First-principles data

1. MgCu2 in Fd-3m: PW91 V/N 15 Å^3/atom [expt.: volume = 14.42 Å³/atom (diffraction)]
2. Zn$_3$MgSe$_4$ in Cm: GGA-PBEsol formation enthalpy -0.8 eV atom⁻¹
3. half-Heusler YNiBi in F-43m: GGA-PBEsol lattice constant a 6.390 angstrom, crystallographic density D$_x$ 9.079 g/cm3, average nearest-neighbor distance 2.767 angstrom [expt.: a = 6.412 Å (polycrystal)]
4. Ti in Fm-3m: r²SCAN electron-phonon coupling parameter 1.120, electronic mean free path ℓ at 300 K 1.706 nm [expt.: Ti (P63/mmc): electron–phonon coupling constant = 0.38 (by McMillan's formula, from Tc and Debye temperature, mu* = 0.13)]
5. NiZr$_2$ in I4/mcm: r²SCAN out-of-plane (c-axis) ρλ product 17.57 10⁻¹⁶ Ω m²
6. Pb2TeS in P4/mmm: LDA V/N 29 Å^3/atom
7. rock-salt tin antimonide: SCAN density of states N(E) averaged over approximately E$_F$ ± 0.4 eV 0.471 states/eV per atom
8. strontium nitride hydride (Sr$_2$NH) in R$\bar{3}$m: GGA-PBEsol V/N 19 Å^3/atom
9. Sc$_2$BSi$_2$ in I4/mmm: GGA-PBEsol density of states N(E) averaged over approximately E$_F$ ± 0.2 eV 0.589 states/eV per atom
10. TeS$_3$ in R$\bar{3}$c: HSE06 calculated bandgap 0.0 eV
11. digold sulfide (Au$_2$S) in Pn$\bar{3}$m, (001) biaxial strain, ε = -1%: PW91 V/N 26 Å^3/atom [expt.: unstrained Au2S (Pn-3m): volume = 21.09 Å³/atom (diffraction)]
12. AlAgTi$_2$ in I4/mmm, lattice fixed to that of Ti$_2$CuAl: LDA calculated bandgap 0.0 eV
13. fluorite calcium difluoride, at a pressure of 2 GPa: PET-OMat-S (machine-learned potential) mean κ$_{lat}$ (T = 300 K) 8.968 W/m·K, isotopically pure lattice thermal conductivity κ$_{pure}$ at 300 K, averaged over x, y and z 9.012 W/m·K [expt.: CaF2 (Fm-3m) at ambient pressure: thermal conductivity = 9.71 W/(m K) (298 K)]
14. LaSe in Fm-3m, on the lattice of LaSb: LDA single-crystal elastic constant C44 12.51 GPa, Poisson's ratio (Voigt–Reuss–Hill average) 0.237, isotropic aggregate V$_P$ 3.061 km s⁻¹, speed of sound (shear waves, polycrystal) 1.797 km s⁻¹, Debye temperature from elastic constants 185.0 K [expt.: unstrained LaSe (NaCl type, Fm-3m): Debye temperature = 231 K (calorimetric, from specific heat at helium temperatures)]
15. B1 strontium monosulfide: GGA-PBEsol calculated direct band gap 2.805 eV [expt.: smallest direct gap = 4.83 eV (NaCl type, single crystal, 2 K, direct gap at X point)]
16. Cu$_3$AsS$_4$ in I$\bar{4}$2m: GGA-PBEsol single-crystal elastic constant C44 46.57 GPa, Poisson's ratio (Voigt–Reuss–Hill average) 0.325, isotropic aggregate V$_P$ 5.308 km s⁻¹, speed of sound (shear waves, polycrystal) 2.702 km s⁻¹, Debye temperature from elastic constants 345.4 K [expt.: Cu3AsS4 (phase not stated): longitudinal speed of sound = 5.5 km/s (298 K, ultrasound), transverse speed of sound = 3.3 km/s (298 K, ultrasound)]